Compound & Symmetry & System & experiment & Method & Remark & Result \\
\hline
Cu2ZrS3 & C2/m & - & - & PET-OMAD-S+D3(BJ) (machine-learned potential) & - & incompressibility 70 GPa \\
Ca3YLu2Co6 & Cmmm & - & - & r2SCAN & without LO-TO splitting & highest Γ-point phonon frequency 228 cm-1 \\
VPt3 & Pm-3m & - & saturation moment per atom 0.0253 μB (Cu3Au type, atomically ordered) & SCAN & - & net magnetic moment μ 0.39 μB per atom \\
TlAgSe & P4/nmm & - & - & LDA (VWN) & - & calculated direct band gap 0.630 eV \\
CsRb2KF4 & Imm2 & - & - & PBE0 & - & V/N 24.3 A^3/atom \\
Ca3GeF2 & Cmcm & on the lattice of Ca3SnF2 & - & r2SCAN & without LO-TO splitting & highest Γ-point phonon frequency 400 cm-1 \\
RbSiH2 & C2 & - & - & r2SCAN+D3(BJ)-ATM & - & lowest zone-centre optic mode frequency (negative when imaginary) 59.14 cm-1; one-third of the trace of the high-frequency dielectric tensor 3.239; direction-averaged n(0) 1.800 \\
ScGaTe3 & Cmc21 & - & - & HSE06+D3(BJ) & - & ΔEf -0.91 eV atom⁻¹ \\
In4SbPBi2 & I-4 & - & - & B3LYP & - & V/N 35.8 A^3/atom \\
Pb8Si7C & R3m & - & - & PET-OMAD-S (machine-learned potential) & - & ΔEf 0.61 eV atom⁻¹ \\
tricalcium tungstate & C2/m & -1.5% uniaxial strain along [100] & - & r2SCAN & - & distance from oxygen to the furthest atom in its first coordination sphere 1.925 Å; average strain perpendicular to the loading direction 0.334 % \\
Zr6PtAl2 & P-62m & - & - & PBEsol & - & lowest zone-centre optic mode frequency (negative when imaginary) 91.60 cm-1 \\
CsNaHgSe2 & I-4m2 & - & - & r2SCAN & - & lowest zone-centre optic mode frequency (negative when imaginary) 42.20 cm-1 \\
Sb2S2Se & R-3m & - & Sb2S2Se (alloy, Pnma): band gap 1.42 eV (film, optical transmission) & DSH & - & calculated direct band gap 1.033 eV \\
Mg3TaIr4 & P4/mmm & - & - & PBEsol & - & calculated band-gap energy 0.00 eV \\
NbW2S4Te2 & Cm & - & - & HISS & - & calculated band-gap energy 0.00 eV \\